{"compound": "Ag2HgSiS2Se2", "space_group": "C2", "method": "GGA-PBEsol", "mean atomic volume [Å³ per atom]": 23.2}
{"compound": "C14H12N2O4", "space_group": "P-1", "system": "-0.8% (001) biaxial strain", "method": "r2SCAN+rVV10", "remark": "doubtful: the cell may not be fully relaxed", "electron band mass [m₀]": 3.10}
{"compound": "Co2Pd2Cu3", "space_group": "Imm2", "method": "r²SCAN", "density of states within about 0.2 eV of the Fermi energy [states/eV per atom]": 0.649, "degree of spin polarisation around EF [%]": -54.53, "largest atomic spin magnetic moment [Bohr magnetons]": 2.161}
{"compound": "HfSn2S5Se", "space_group": "Cm", "system": "at 1 GPa", "method": "DFT-LDA", "electron band mass [m₀]": 0.93}
{"compound": "CoAg2Cu", "space_group": "P4/mmm", "method": "rSCAN", "remark": "doubtful", "Fermi velocity averaged over the Fermi surface [10⁵ m/s]": 5.069, "degree of spin polarisation around EF [%]": -39.17}
{"compound": "Ti2VNi3", "space_group": "R-3m", "system": "uniaxial [1-100] strain of -2%", "method": "DFT-LDA", "density of states within about 0.2 eV of the Fermi energy [states/eV per atom]": 1.341}
{"compound": "Ca2MgCu4Ga3", "space_group": "P-4m2", "method": "GGA-PBEsol", "ΔEf [eV per atom]": -0.27}
{"compound": "α-Ga4GeO8", "system": "uniaxial [010] strain of -3%", "method": "GFN1-xTB (tight binding)", "E_strained − E_unstrained [meV per atom]": 5.377, "axial stress under uniaxial loading (tensile positive) [GPa]": -4.614}
{"compound": "C6H5IN2", "space_group": "P-1", "method": "r2SCAN+D3(BJ)", "mass density [g/cc]": 2.080, "⟨dNN⟩ [Å]": 1.202, "a [Å]": 6.091, "unit cell dimension b [Å]": 7.406, "c-axis length [Å]": 9.187, "mean first-shell distance ⟨R⟩ for the I site [Å]": 2.376}
{"compound": "C2H8N4O3", "space_group": "P2_1/c", "system": "at 0.5 GPa", "method": "r2SCAN+D3(BJ)", "a [Å]": 8.877, "unit cell dimension b [Å]": 4.809, "c-axis length [Å]": 12.97, "mass density [g/cc]": 1.633, "⟨dNN⟩ [Å]": 1.075, "shortest H–neighbor distance in the first coordination shell [Å]": 0.979}
{"compound": "Ti2W5", "space_group": "Fmmm", "method": "PET-OMat-S (machine-learned potential)", "remark": "without LO-TO splitting", "maximum zone-center phonon frequency (no LO-TO splitting) [cm^-1]": 223}
{"compound": "Fe8Si", "space_group": "I4/mmm", "system": "spins ferromagnetic", "method": "GGA-PBEsol", "mean atomic volume [Å³ per atom]": 10.1}
{"compound": "wolframite-type NiMoO4", "method": "GGA-PBEsol", "remark": "doubtful: the gap is so narrow that the bands may be crossed or inverted", "calculated VBM–CBM gap [eV]": 0.08, "lab value": "band gap = 1.7 eV (polycrystal, 295 K, optical reflectance edge)"}
{"compound": "Ti4RuAlC2", "space_group": "P-6m2", "method": "GGA-PBEsol", "ΔEf [eV per atom]": -0.67}
{"compound": "Ir7Hg", "space_group": "Fm-3m", "system": "cell parameters taken from Ir7In", "method": "GGA-PBEsol", "longitudinal wave velocity of the polycrystalline aggregate [km/s]": 5.113, "S-wave velocity of the polycrystalline material [km/s]": 2.769, "Debye temperature from elastic wave velocities [K]": 376.4}
{"compound": "Cd2SSe", "system": "sheet", "method": "DFT-LDA", "remark": "without LO-TO splitting", "maximum zone-center phonon frequency (no LO-TO splitting) [cm^-1]": 233}
{"compound": "MgBeSnPbP4", "space_group": "Ama2", "method": "r²SCAN", "ΔEf [eV per atom]": -0.20}
{"compound": "Ta4VB6", "space_group": "Cmmm", "method": "r²SCAN", "ΔEf [eV per atom]": -0.81}
{"compound": "Hf2RuPdP2", "space_group": "Pmm2", "method": "HSE", "calculated VBM–CBM gap [eV]": 1.22}
{"compound": "Ir", "method": "DFT-LDA", "mean atomic volume [Å³ per atom]": 13.8, "lab value": "volume = 14.15 Å³/atom (diffraction)"}
{"compound": "NiPd4In", "space_group": "Cmmm", "method": "CHGNet 0.3.0 (machine-learned potential)", "mean atomic volume [Å³ per atom]": 15.6}
{"compound": "VIrRhCo", "space_group": "Pmmm", "system": "at 8 GPa", "method": "WC", "density of states within about 0.2 eV of the Fermi energy [states/eV per atom]": 0.601, "Fermi velocity averaged over the Fermi surface [10⁵ m/s]": 4.200}
{"compound": "Ga4TeSe3", "space_group": "Cm", "method": "PBEsol+D3", "electron band mass [m₀]": 0.14}
{"compound": "Ca5Bi2O2", "space_group": "P4/mmm", "system": "+3.6% (001) biaxial strain", "method": "HSE", "mean atomic volume [Å³ per atom]": 25.6}
{"compound": "In2B2PSb3", "space_group": "P-4m2", "method": "N12", "ΔEf [eV per atom]": 0.28}
{"compound": "Mg2PtPd3", "space_group": "Cmmm", "method": "GGA-PBEsol", "Debye temperature from elastic wave velocities [K]": 308.6}
{"compound": "Zr2IrCo", "space_group": "P4/mmm", "method": "GGA-PBEsol", "remark": "without LO-TO splitting", "maximum zone-center phonon frequency (no LO-TO splitting) [cm^-1]": 223}
{"compound": "Ba2CoNiN2", "space_group": "Pmmm", "method": "GGA-PBEsol", "ΔEf [eV per atom]": -0.48}
{"compound": "La3RhTe2", "space_group": "I4/mmm", "method": "HSE", "density of states within about 0.2 eV of the Fermi energy [states/eV per atom]": 0.544, "Voigt–Reuss–Hill shear modulus [GPa]": 27.15, "Hill Young's modulus EH [GPa]": 69.75, "elastic constant C11 [GPa]": 78.15, "elastic constant C12 [GPa]": 52.39, "elastic constant C13 [GPa]": 26.19}
{"compound": "Cd4Zn4Se7Te", "space_group": "Pmm2", "system": "+3% shear strain between [001] and [100]", "method": "r²SCAN", "electron band mass [m₀]": 0.11}
{"compound": "AgAl3P2Se2", "space_group": "P-4m2", "system": "cell parameters taken from AgAl3As2Se2", "method": "r²SCAN", "remark": "doubtful", "mh* (harmonic average over directions) [m₀]": 0.586}
{"compound": "CoCu4Sn7", "space_group": "Cmm2", "method": "MACE-MPA-0 (machine-learned potential)", "lowest optical-branch frequency at the BZ center (negative for an imaginary mode) [cm^-1]": 34.45}